NaAlH4 [Cmcm, no. 63] / r2SCAN / net moment 0.00 μB/atom
Zr2CCl2 [P-3m1, no. 164] / r²SCAN+rVV10 / volume 18.3 Å³/atom
double perovskite LiBa2IO6 / r2SCAN / energy to give off O2 2.75 eV per molecule / mass that the first step gives off as O2 12.7 %
CaGa2O4 [Fd-3m, no. 227] / r²SCAN+rVV10 / volume 11.6 Å³/atom; vs measured: CaGa2O4 (P21/c): volume = 13.29 Å³/atom (diffraction)
CaV3Sb4 [Fmmm, no. 69] / r²SCAN+rVV10 / volume 21.2 Å³/atom
Cr3O4 [P-1, no. 2] / r²SCAN+U / net moment 0.00 μB/atom
Ca2AlSbN4 [I-4] / HSE06 / calculated least direct gap 3.40 eV
YCo [R-3m, no. 166] / r2SCAN / density 5.36 g/cm³ / energy above competing phases -20 meV/atom / cohesive energy 4.54 eV/atom / states at Fermi level 0.58 per eV per atom
NaBH4S4 [Pc, no. 7] / HSE06 / calculated band gap 5.03 eV
Fe2CuGe2 [Pmma] / PBE / density 7.95 g/cm³ / energy above competing phases 5 meV/atom / cohesive energy 4.26 eV/atom / states at Fermi level 0.37 per eV per atom
AlVMo2O6 [R3, no. 146] / r²SCAN+U / calculated band gap 1.54 eV
Li3GdCl6 [C2/m, no. 12] / r²SCAN+rVV10 (remark: the magnetic order is undecided) / net moment 0.70 μB/atom
Rb2NaGaP2 [Ibam, no. 72] / r²SCAN+rVV10 / energy of formation -0.60 eV/atom
BaMgH4 [Cmcm, no. 63] / HSE06 / calculated least direct gap 3.59 eV / density 3.41 g/cm³ / energy above competing phases 5 meV/atom
SrLaF5 [I4_1md, no. 109] / r2SCAN / volume 13.9 Å³/atom
LiMnVF6 [P42nm] / r²SCAN+rVV10 / largest atomic moment 4.18 μB / magnetisation 0.00 T / lead of parallel spins over the best other order -27 meV per magnetic atom
K5Ni2O6 [Immm, no. 71] / r2SCAN / volume 17.7 Å³/atom
KFeO2 [P6322] / r²SCAN+U / energy of formation -1.75 eV/atom; vs measured: KFeO2 (Pbca): formation enthalpy = -691 kJ/mol (298 K, thermochemical tables)
Rb2BeF4 [Pnma, no. 62] / PBE0 / net moment 0.00 μB/atom
Ba2BeO3 [Cmc2_1, no. 36] / HSE06 / calculated band gap 3.62 eV
Ba3MoO6 [P2_1/c, no. 14], compare: mixture / LDA / volume in LDA 16.00 Å³ per atom / formation energy in LDA -2.902 eV per atom
BaRh3Pb2 [P6/mmm, no. 191] / r2SCAN / energy above competing phases 36 meV/atom
K2PdBr5 [P4/mmm, no. 123] / HSE06 / calculated band gap 0.86 eV
SrNi4Sn2 [I4/mcm, no. 140] / r²SCAN+rVV10 / volume 16.7 Å³/atom